Calculated properties

| crystal | space group | case | experiment | theory | remark | result |
|---|---|---|---|---|---|---|
| rhombohedral Co₃GeSi₄ | R3 | - | - | r²SCAN+rVV10 | - | DOS near EF (about ±0.2 eV) 0.605 states/eV per atom |
| orthorhombic Fe₄Ni | Fmmm | +2% biaxial strain in the (001) plane | - | DFT (PBEsol) | - | DOS near EF (about ±0.2 eV) 1.084 states/eV per atom; spin polarization around the Fermi energy 5.27 %; maximum site-projected spin moment 2.401 Bohr magnetons; mean in-plane stress σ∥ (positive = tensile) 6.189 GPa |
| monoclinic MoReSe₄ | Cm | - | - | DFT-LDA | - | DOS near EF (about ±0.2 eV) 0.386 states/eV per atom |
| hcp Co | P63/mmc | +2% uniaxial strain along [0001], other dimensions held | unstrained Co (P63/mmc): ordered moment 1.71 μB (powder, for Co) | DFT (PBEsol) | - | DOS near EF (about ±0.2 eV) 0.886 states/eV per atom; ⟨vF⟩ 3.690 10⁵ m/s; spin polarization around the Fermi energy -64.64 %; maximum site-projected spin moment 1.596 Bohr magnetons; strain-induced change in total energy 5.497 meV per atom; applied uniaxial stress (σ > 0 for tension) 8.539 GPa |
| rhombohedral Co₃GePtSi₃ | R3 | +1.5% biaxial strain in the (11-20) plane, other dimensions held | - | DFT (PBE) | - | DOS near EF (about ±0.2 eV) 0.474 states/eV per atom; mean in-plane stress σ∥ (positive = tensile) 5.718 GPa |
| tetragonal CoNiRuSi₆ | I4mm | - | - | SCAN | - | DOS near EF (about ±0.2 eV) 0.302 states/eV per atom |
| tetragonal BiCuO₂ | P4mm | - | - | DFT (PBEsol) | - | DOS near EF (about ±0.2 eV) 0.182 states/eV per atom; ⟨vF⟩ 5.295 10⁵ m/s |
| tetragonal GaHg₂Ni₃ | P4/mmm | - | - | SCAN | - | DOS near EF (about ±0.2 eV) 0.552 states/eV per atom |
| Ti2RhGa | Pmmm | - | - | DFT-LDA | - | DOS near EF (about ±0.2 eV) 1.021 states/eV per atom; ⟨vF⟩ 2.846 10⁵ m/s |
| orthorhombic BCo | Pnma | - | - | DFT (PBE) | doubtful | DOS near EF (about ±0.2 eV) 0.210 states/eV per atom |
| rock-salt InN | - | - | - | WC | - | DOS near EF (about ±0.2 eV) 0.029 states/eV per atom; Hill shear modulus 103.6 GPa; VRH-averaged elastic modulus E 260.2 GPa; single-crystal elastic constant C11 283.5 GPa; single-crystal elastic constant C12 124.7 GPa; single-crystal elastic constant C44 123.8 GPa |
| rock-salt HfN | Fm-3m | - | HfN (Fm-3m): plasma energy 7.3 eV (film, 295 K, Drude-Lorentz fit to published optical spectra) | DFT (PBE) | - | DOS near EF (about ±0.2 eV) 0.313 states/eV per atom; ⟨vF⟩ 10.66 10⁵ m/s; unscreened plasma energy averaged over polarisation directions 9.104 eV; directionally averaged resistivity–mean free path product 6.641 10⁻¹⁶ Ω m² |